Simulation summary

PBEsol run on InAlN2 [No. 166] finished: volume = 10.4 Å^3/atom
TM run on MnFePdGa [No. 216] finished: computed E_gap = 0.00 eV
MS0 run on AlB2-type TiB2 [P6/mmm] (remark: doubtful: it includes the strain energy of another functional's geometry) finished: heat of formation = -1.04 eV/atom; vs measured: formation enthalpy -77.4 kcal/mol (298 K, oxygen bomb calorimetry)
rSCAN run on B2 RuAl [Pm-3m], +1% biaxial strain in the (110) plane finished: computed E_gap = 0.00 eV; vs measured: unstrained RuAl (Pm-3m): band gap 0 eV (metallic, no gap)
PBEsol run on Ca2Cu2In [No. 71] finished: DOS near E_F (about ±0.2 eV) = 0.454 states/eV per atom
LDA run on FeSn2 [No. 69] finished: DOS near E_F (about ±0.4 eV) = 0.526 states/eV per atom, maximum atom-resolved spin moment = 1.947 μ_B; vs measured: FeSn2 (I4/mcm): ordered moment 1.7 μB (for Fe, at 5 K)
r2SCAN run on Ba4Cu2AsP [No. 10] finished: volume = 37.6 Å^3/atom
r2SCAN run on Ni2Ga2Al [No. 164] finished: electron-phonon resistivity at 300 K = 6.0 uOhm cm
PBEsol run on CdZn4Se5 [No. 160] finished: lowest zone-centre optic mode frequency (negative when imaginary) = 30.68 1/cm, lattice thermal conductivity at 300 K, averaged over x, y and z = 6.182 W m-1 K-1, κ_L (⊥ c, 300 K) = 7.006 W m-1 K-1, directionally averaged lattice thermal conductivity at 300 K without isotope scattering = 6.354 W m-1 K-1
SevenNet-l3i5 (machine-learned potential) run on Hf2CB [No. 141] finished: lowest zone-centre optic mode frequency (negative when imaginary) = 109.9 1/cm
HSE06 run on LiAgSe [Cmme] finished: volume = 22.2 Å^3/atom
PET-MAD-S 1.6+D3(BJ) (machine-learned potential) run on In2Ga2SSe3 [No. 6] finished: heat of formation = -0.69 eV/atom